DFT (r2SCAN) gives Se4S (space group P3_221, no. 154) a theoretical band gap of 1.6 eV.

Measurements on AlTaO4 (C2/m) find a volume of 11.73 Å³/atom (diffraction). DFT (r2SCAN) gives aluminum orthotantalate (space group I4_1md, no. 109) a volume of 10 Å³/atom.

r2SCAN+rVV10, against HSE06's band edges gives a H interstitial defect in CuIn5Te8 (space group P-42m, no. 111) a defect's donor level, below the conduction-band bottom of 0.22 eV, a defect's acceptor level, above the valence-band top of 0.86 eV, a defect's deepest level, from the nearer band edge of 0.22 eV and a formation energy of interstitial H⁺ at the valence-band top of 0.77 eV.

DFT (PBEsol) gives ZrSnO4 (space group P2/c, no. 13) a density of 6.23 g/cm³ and an energy above competing phases of 45 meV/atom.

DFT (PBEsol) gives Ba4PdPt3Si4 (space group R3) a mean energy of a set of vacancies of 2.24 eV.

DFT (r2SCAN) gives the (001) face of SrCaLaTaO6 (space group P2_1, no. 4) a surface energy of 1.2 J/m2.

r2SCAN+U gives a neutral Si vacancy in Ca7Mn8Si17O48 (space group P1) (Si-rich) a formation energy of 1.7 eV.

r2SCAN+rVV10 predicts that Rb2CuTaSe4 (space group Fddd, no. 70) has a formation energy of -1.1 eV/atom.

r2SCAN+rVV10 predicts that CsBa5Ti17NbSb24 (space group Fmm2, no. 42) has a volume of 25 Å³/atom.

DFT (r2SCAN) gives LiThB4C4 (space group P4/mnc, no. 128) a formation energy of -0.3 eV/atom.

DFT (r2SCAN) gives Y3Pt5Se (space group I4/mmm) a mean surface energy of the equilibrium shape of 0.74 J/m², a share of the equilibrium shape on its main form of face of 65 %, a flatness of the equilibrium shape of 3.72, an elongation of the equilibrium shape of 1, a sphericity of the equilibrium shape of 0.70 and a formation energy of a 5 nm particle of -1.193 eV per atom.

DFT (r2SCAN) predicts that MgAuAl (space group F-43m) has a density of 6.95 g/cm³, an energy above competing phases of 65 meV/atom, a cohesive energy of 3.36 eV/atom and a states at Fermi level of 0.38 per eV per atom.